DFT results

CdI2-type hafnium(IV) telluride (P = 1.5 GPa) was studied in rVV10 (remark: without LO-TO splitting), where its highest optical phonon frequency at Γ equals 175 1/cm.
Within MACE-MPA-0 (machine-learned potential), In1 Pd5 (space group P-62m) (remark: without LO-TO splitting) is found to have a highest optical phonon frequency at Γ of 187 1/cm.
C4 Si2 Ti5 W1 (space group P3m1) was studied in GGA-PBEsol (remark: without LO-TO splitting), where its highest optical phonon frequency at Γ equals 687 1/cm.
alpha-Rh<sub>2</sub>As was studied in GGA-PBEsol (remark: without LO-TO splitting), where its highest optical phonon frequency at Γ equals 251 1/cm.
ordered BaSe<sub>0.25</sub>S<sub>0.5</sub>Te<sub>0.25</sub> (space group Pmmm) was studied in GGA-PBEsol (remark: without LO-TO splitting), where its highest optical phonon frequency at Γ equals 192 1/cm.
Within Stillinger-Weber (force field), ordered Cd<sub>0.5</sub>Hg<sub>0.5</sub>S (space group P-4m2) (P = 2 GPa) (remark: without LO-TO splitting) is found to have a highest optical phonon frequency at Γ of 386 1/cm.
Within GGA-PBEsol, ZrS<sub>2</sub> (zirconium disulphide) (space group Pca2<sub>1</sub>) (remark: without LO-TO splitting) is found to have a highest optical phonon frequency at Γ of 377 1/cm. Measurements on ZrS2 (P-3m1) find a highest zone-centre phonon of 335 cm⁻¹ (Raman at room temperature).
Within PET-OMat-S (machine-learned potential), ordered Ga<sub>0.4</sub>Al<sub>0.6</sub>As<sub>0.8</sub>Sb<sub>0.2</sub> (space group R3m) (remark: without LO-TO splitting) is found to have a highest optical phonon frequency at Γ of 359 1/cm.
Ba3Ca2Bi2O2 (space group P-4m2) was studied in GGA-PBEsol (remark: without LO-TO splitting), where its highest optical phonon frequency at Γ equals 364 1/cm.
Within r²SCAN, BaNiO3 (space group P63mc) (remark: doubtful; without LO-TO splitting) is found to have a highest optical phonon frequency at Γ of 648 1/cm.
Within r²SCAN, CuSn2GaO4 (space group C2/m) (+1% uniaxial strain along [001]) (remark: without LO-TO splitting) is found to have a highest optical phonon frequency at Γ of 651 1/cm.
Within r²SCAN, Mg3 Pb1 Se1 Te3 (space group Pmm2) (remark: without LO-TO splitting) is found to have a highest optical phonon frequency at Γ of 270 1/cm.
In1 Pd1 (space group Pm-3m) (+1.5% uniaxial strain parallel to [111]) was studied in MACE-MPA-0 (machine-learned potential) (remark: without LO-TO splitting), where its highest optical phonon frequency at Γ equals 134 1/cm.
Al1 Ga2 Ni2 (space group P-3m1) was studied in GGA-PBEsol (remark: without LO-TO splitting), where its highest optical phonon frequency at Γ equals 361 1/cm.
Within MACE-MPA-0 (machine-learned potential), Ag1 As2 In3 S2 (space group P-4m2) (P = 4.5 GPa) (remark: without LO-TO splitting) is found to have a highest optical phonon frequency at Γ of 291 1/cm.
ZnSiN2 (space group R3m) was studied in optB88-vdW (remark: without LO-TO splitting), where its highest optical phonon frequency at Γ equals 976 1/cm.
Ge2 La2 Nb1 Ti1 (space group P-4m2) (+2% biaxial strain parallel to (001)) was studied in MACE-MPA-0 (machine-learned potential) (remark: without LO-TO splitting), where its highest optical phonon frequency at Γ equals 189 1/cm.
Cl1 I3 Rb2 Zn1 (space group Immm) was studied in DFT-LDA (remark: without LO-TO splitting), where its highest optical phonon frequency at Γ equals 195 1/cm.
Within r²SCAN, Y<sub>2</sub>O<sub>2</sub>Te (yttrium oxytelluride) (space group I4/mmm) (remark: without LO-TO splitting) is found to have a highest optical phonon frequency at Γ of 517 1/cm.
Mo1 Sn1 W1 (space group I4/mmm) (P = 1.5 GPa) was studied in HSE (remark: without LO-TO splitting), where its highest optical phonon frequency at Γ equals 266 1/cm.
RbGeSbBr6 (space group P312) was studied in GGA-PBEsol (remark: without LO-TO splitting), where its highest optical phonon frequency at Γ equals 190 1/cm.
MnPdNi2 (space group P4/mmm) was studied in GGA-PBEsol (remark: without LO-TO splitting), where its highest optical phonon frequency at Γ equals 273 1/cm.
In5 Sr1 (space group P6/mmm) (+1.12% [11-20]/[0001] shear strain) was studied in HSE (remark: without LO-TO splitting), where its highest optical phonon frequency at Γ equals 128 1/cm.
Within GGA-PBEsol, Ge3 Pb1 (space group R3m) (remark: without LO-TO splitting) is found to have a highest optical phonon frequency at Γ of 255 1/cm.
Within SevenNet-l3i5+D3(BJ) (machine-learned potential), Br1 Cs1 F3 O1 Ta1 (space group P1) (remark: without LO-TO splitting) is found to have a highest optical phonon frequency at Γ of 634 1/cm.
Cr2 V3 W7 (space group Immm) was studied in r²SCAN (remark: without LO-TO splitting), where its highest optical phonon frequency at Γ equals 326 1/cm.
Within GGA-PBEsol, Li1 S2 Y1 (space group I4<sub>1</sub>/amd) (remark: without LO-TO splitting) is found to have a highest optical phonon frequency at Γ of 293 1/cm.
Within PET-OMat-S (machine-learned potential), C1 N1 (space group Pnnm) (remark: without LO-TO splitting) is found to have a highest optical phonon frequency at Γ of 1326 1/cm. In the lab, C1 N1 (Pbca) shows a highest zone-centre phonon of 2340 cm⁻¹ (20 K, Raman spectroscopy).
Mg1 Sn5 (space group P-62m) (+0.75% uniaxial strain parallel to [0001]) was studied in r²SCAN (remark: without LO-TO splitting), where its highest optical phonon frequency at Γ equals 146 1/cm.
Within HSEsol, Co2 Fe1 Si1 (space group Fm-3m) (-3.6% uniaxial strain parallel to [001]) (remark: without LO-TO splitting) is found to have a highest optical phonon frequency at Γ of 356 1/cm.
Within GGA-PBEsol, trigonal lithium metaniobate (remark: without LO-TO splitting) is found to have a highest optical phonon frequency at Γ of 877 1/cm. Experimentally, LiNbO3 (R-3) has a highest zone-centre phonon of 738 cm⁻¹ (powder, Raman scattering).
SnS2 (space group R-3m) was studied in r²SCAN+D3(BJ) (remark: without LO-TO splitting), where its highest optical phonon frequency at Γ equals 362 1/cm. In the lab, SnS2 (P-3m1) shows a highest zone-centre phonon of 339 cm⁻¹ (single crystal, room-temperature far-infrared reflectivity).